Simulation summary

ZnHg3Cd2Te6 (space group P3m1), P3m1 order with 30% unlike pairs by rSCAN (remark: doubtful: it includes the strain energy of another functional's geometry) → total energy minus that of the P3m1 configuration in which 20% of pairs are unlike 0.487 meV/atom
BaSrIn6 (space group Fm-3m) by PET-MAD-S 1.6 (machine-learned potential) → ΔHf -0.4 eV atom⁻¹
Al2B4N3P3 (space group Amm2) by r2SCAN+rVV10 → ΔHf -0.4 eV atom⁻¹
AlSb (space group F-43m), +3% biaxial strain in the (111) plane by GGA-PBEsol (remark: without LO-TO splitting) → maximum zone-center phonon frequency (no LO-TO splitting) 304 cm⁻¹; vs measured: unstrained AlSb (F-43m): highest zone-centre phonon = 319 cm⁻¹ (infrared reststrahlen reflectivity)
PdCoSi4 (space group P4/mmm) by SevenNet-l3i5 (machine-learned potential) (remark: doubtful: it relaxed to a cell whose proportions differ from the given one's by over 8%) → atomic volume 14 A^3/atom
MoAsBr (space group R3m) by PET-MAD-S 1.6+D3(BJ) (machine-learned potential) → atomic volume 21 A^3/atom
Li4Cl3Br (space group Cmmm), -3% uniaxial strain along [100] by PET-OMAD-S (machine-learned potential) → atomic volume 17 A^3/atom
L10 FeNi (space group P4/mmm), +1.6% uniaxial strain along [001] by GGA-PBEsol → net magnetic moment μ 1.6 Bohr magnetons per atom; vs measured: unstrained Fe0.5Ni0.5 (alloy, Fm-3m): saturation moment per atom = 1.69 μB (experimental value quoted from Swartzendruber et al.)
MoWNbC3 (space group P-6m2), P-6m2 order with 14% unlike pairs by r²SCAN → N(E) within ~0.4 eV of EF 0.376 states/eV per atom
TaSi5Ge6 (space group Pmm2) by PET-OMAD-S (machine-learned potential) → lowest ω_opt(Γ) (< 0 if imaginary) 24.63 cm⁻¹
LiSbO2 (space group P4mm), +0.8% uniaxial strain along [110] by rev-vdW-DF2 → a-axis length 3.812 Å, unit-cell parameter c 4.014 Å, mass density 4.576 g/cm3, average nearest-neighbor distance 2.002 Å, shortest Sb nearest-neighbour distance 2.113 Å, maximum distance from Sb to its first-shell neighbors 2.113 Å
Cd3ZnO4 (space group P-43m), +1.5% uniaxial strain along [001] by GGA-PBE → energy difference ΔE with respect to the unstrained lattice 0.298 meV/atom, σ (uniaxial, tension positive) 0.464 GPa
cubic TiSrO3, at 10 GPa by GW (G0W0 from PBE) → theoretical energy gap 3.4 eV; vs measured: TiSrO3 (Pm-3m) at ambient pressure: band gap = 3.2 eV (bulk)
orthorhombic MgSiN2 (space group Pna21), +2.4% biaxial strain in the (010) plane by r2SCAN+D3(BJ)-ATM → theoretical energy gap 4.4 eV; vs measured: unstrained MgSiN2 (Pna21): band gap = 5.6 eV (X-ray emission and absorption)
NbLaPb2O6 (space group C2/m) by GGA-PBE → mean bond length between the Pb site and its 5 nearest neighbours 2.603 Å
Mo3TaS8 (space group P-6m2), +1.5% uniaxial strain along [0001] by r2SCAN+D3(BJ) → N(E) within ~0.4 eV of EF 0.165 states/eV per atom, energy difference ΔE with respect to the unstrained lattice 0.637 meV/atom, σ (uniaxial, tension positive) 0.712 GPa
ZrHfSi2O8 (space group I-4m2), +1.6% biaxial strain in the (001) plane by PBE0@PBE → theoretical minimum direct band gap 7.771 eV
NiPdRu2Si4 (space group Pm) by MACE-MPA-0 (machine-learned potential) → bulk elastic modulus 172 GPa
Pb4SSe2Te (space group Pmm2), -3% biaxial strain in the (001) plane by rev-vdW-DF2 (remark: doubtful: the gap is so narrow that the bands may be inverted) → directionally averaged hole effective mass (harmonic mean) 0.195 m0
alpha-Sn (space group Fd-3m), -0.8% uniaxial strain along [001] by GGA-PBE → mass density 5.361 g/cm3, average nearest-neighbor distance 2.880 Å, shortest Sn nearest-neighbour distance 2.880 Å, maximum distance from Sn to its first-shell neighbors 2.880 Å, mean ε_trans 0.272 %; vs measured: unstrained Sn (grey, Fd-3m): density = 5770 kg/m³ (298 K)
Zn2Ca3O5 (space group R-3m) by MACE-MPA-0 (machine-learned potential) → atomic volume 12 A^3/atom
PdPtSbBi (space group P3m1) by MACE-MPA-0 (machine-learned potential) → atomic volume 22 A^3/atom
InS, sheet, on the lattice of InSe by HSE06@PBE → theoretical energy gap 2.0 eV
SnGe3 (space group R3m) by r2SCAN+D3(BJ) → N(E) within ~0.2 eV of EF 0.032 states/eV per atom